First-principles data

Calculations on trigonal SrBeAsH(11-20) [P3m1, No. 156] (7.9 Å slab) with DFT-HSE06 yield a surface energy of 0.78 J/m².

Calculations on orthorhombic Cd<sub>4</sub>HgS<sub>4</sub>Se [Imm2, No. 44] with PET-MAD-S 1.6 (machine-learned potential) yield a formation energy of -0.70 eV per atom.

Calculations on the (001) surface of scheelite-type ScVO4 [I41/a] (7.9 Å film) with HISS yield an electron affinity of 4.85 eV.

Calculations on orthorhombic RhPt<sub>3</sub>In [Cmcm, No. 63] with DFT-HSE06 (remark: doubtful: it includes the strain energy of another functional's geometry) yield a formation energy of -0.36 eV per atom.

With B1WC, we obtain for As substituting for Al (4-fold site) in θ-Al2O3 [C2/m] (1 in 16) a calculated widest gap near the Fermi level of 4.568 eV and a calculated gap between filled and empty levels of 4.568 eV. Measurements on undoped Al2O3 (θ, C2/m) find a band gap of 7.4 eV.

Calculations on rhombohedral Hf<sub>6</sub>InN(11-20) [R-3, No. 148] (8.4 Å slab) with DFT-PBEsol yield a surface energy of 2.08 J/m².

Calculations on Au<sub>Ge</sub> in tetragonal Hf<sub>3</sub>Ge<sub>2</sub> [P4/mbm, No. 127] (1-in-12 replacement) with DFT-r2SCAN yield a density of states within about 0.4 eV of the Fermi level of 0.637 states/eV per atom.

Calculations on a substitutional Mn impurity at the Y site in A-type Y2O3 [P-3m1] (1 in 12) with DFT-PBEsol yield a calculated widest gap near the Fermi level of 1.397 eV and a calculated gap between filled and empty levels of 0.372 eV. When undoped Y2O3 (Ia-3) is measured, the band gap is 5.7 eV.

Calculations on Sc6Ru5Fe [Immm] with DFT-r2SCAN (remark: doubtful: the cell isn't fully relaxed) yield a density of states within about 0.4 eV of the Fermi level of 0.696 states/eV per atom, a spin polarisation near the Fermi level of -27.75 % and a largest spin moment on one atom of 3.183 μB.

With DFT-HSE06, we obtain for rhombohedral AlSiTe [R-3m, No. 166] a calculated smallest direct gap of 1.949 eV and a hole mass (harmonic mean over directions) of 0.333 m_e.

Calculations on rhombohedral Ag<sub>6</sub>Cu [R-3, No. 148] with DFT-r2SCAN yield a volume of 16.5 Å³ per atom.

Calculations on monoclinic Y<sub>5</sub>ZrN<sub>6</sub> [C2/m, No. 12] with DFT-HSE06 yield a calculated band gap of 0.00 eV.

With r²SCAN+SOC, we obtain for hexagonal Y<sub>2</sub>Pd<sub>6</sub>Sb<sub>3</sub>(10-10) [P-62m, No. 189] (6.6 Å slab) a density of states within about 0.2 eV of the Fermi level of 0.648 states/eV per atom.

Calculations on tetragonal LaRu<sub>2</sub>P<sub>2</sub>(101) [I4/mmm, No. 139] (7.5 Å slab) with DFT-r2SCAN yield a calculated band gap of 0.00 eV. When bulk LaRu2P2 (I4/mmm) is measured, the band gap is 0 eV (a metal, no gap).

Calculations on MoCoGa [I4mm] with HISS yield a density of states within about 0.4 eV of the Fermi level of 0.399 states/eV per atom, a spin polarisation near the Fermi level of -42.68 % and a largest spin moment on one atom of 1.735 μB.

Calculations on hexagonal Ti<sub>2</sub>PBi [P6<sub>3</sub>/mmc, No. 194] with DFT-r2SCAN yield a formation energy of -0.86 eV per atom.

With DFT (LDA), we obtain for Li<sub>Cu</sub> in trigonal Cu<sub>2</sub>Al<sub>3</sub> [P-3m1, No. 164] (1-in-12 replacement) a density of states within about 0.4 eV of the Fermi level of 0.287 states/eV per atom.

With DFT-HSE06, we obtain for tetragonal Ta<sub>5</sub>Mn<sub>4</sub>Fe(101) [P4/mmm, No. 123] (8.9 Å slab) a work function of 3.94 eV.

With DFT-PBEsol, we obtain for neutral v<sub>Ti</sub> in rhombohedral Ti<sub>3</sub>TaC<sub>2</sub> [R-3m, No. 166] (24-atom supercell, referenced to the pure elements) a formation energy of 4.51 eV.

With DFT (LDA), we obtain for Se<sub>O</sub> (site 2 of 4) in monoclinic SrBi<sub>2</sub>O<sub>4</sub> [C2/m, No. 12] (1-in-16 replacement) (remark: doubtful: it includes the strain energy of another functional's geometry) a substitution energy of 2.63 eV.

With DFT-r2SCAN, we obtain for Mn3Cr5Fe3Si5 [R3m] (remark: doubtful) a lattice constant a of 8.112 Å, a lattice constant c of 9.966 Å, a density of 6.428 g/cm³, a mean distance to the nearest neighbour of 2.442 Å and a mean distance from Cr to its 14 nearest neighbours of 2.654 Å.

With DFT-r2SCAN, we obtain for Sn<sub>In</sub> in rhombohedral BaCu<sub>2</sub>In [R-3m, No. 166] (1-in-8 replacement) a density of states within about 0.4 eV of the Fermi level of 0.481 states/eV per atom.

Calculations on tetragonal CsHBr<sub>2</sub> [I4/mcm, No. 140] with WC yield a formation energy of -1.38 eV per atom.

Calculations on monoclinic Sr<sub>4</sub>Mg<sub>3</sub>Zn<sub>2</sub>(110) [C2/m, No. 12] (8.5 Å slab) with DFT-PBEsol yield a work function of 2.68 eV.

With HISS, we obtain for orthorhombic ZnTiO<sub>3</sub> [Cmc2<sub>1</sub>, No. 36] a calculated smallest direct gap of 4.910 eV and a hole mass (harmonic mean over directions) of 1.460 m_e. In experiments on ZnTiO3 (R-3), the band gap is 3.1 eV.

With r²SCAN+rVV10, we obtain for Mn<sub>Bi</sub> in trirutile MgBi<sub>2</sub>O<sub>6</sub> (1-in-8 replacement) a calculated widest gap near the Fermi level of 0.234 eV and a calculated gap between filled and empty levels of 0.000 eV. In the lab, undoped MgBi2O6 (P42/mnm) shows a band gap of 1.8 eV (powder, optical band gap).

Calculations on Zn<sub>Ga</sub> (site 4 of 7) in rhombohedral Ga<sub>7</sub>AlP<sub>2</sub>As<sub>6</sub> [R3m, No. 160] (1-in-21 replacement) with DFT-HSE06 (remark: doubtful: it includes the strain energy of another functional's geometry) yield a substitution energy of 1.09 eV.

Calculations on TlMnAlF6 [P312] with DFT (LDA) yield a largest spin moment on one atom of 4.856 μB.

Calculations on neutral P<sub>In</sub> in orthorhombic InAl<sub>4</sub>PAs<sub>4</sub> [Imm2, No. 44] (50-atom supercell, referenced to the pure elements) with DFT (LDA) (remark: doubtful: it includes the strain energy of another functional's geometry) yield a formation energy of 2.03 eV.

With DFT-r2SCAN, we obtain for tetragonal Ag<sub>3</sub>Sn(100) [I4/mmm, No. 139] (8.4 Å slab) a mean distance to the nearest neighbour of 2.897 Å, a distance between the film's outermost nuclei of 6.731 Å and a shortest distance between two atoms of 2.874 Å.

With DFT-r2SCAN, we obtain for orthorhombic VPd<sub>11</sub> [Cmmm, No. 65] a formation energy of -0.14 eV per atom.

Calculations on tetragonal Sn<sub>3</sub>Te [P4/mmm, No. 123] with DFT-HSE06 yield a density of states within about 0.2 eV of the Fermi level of 0.361 states/eV per atom.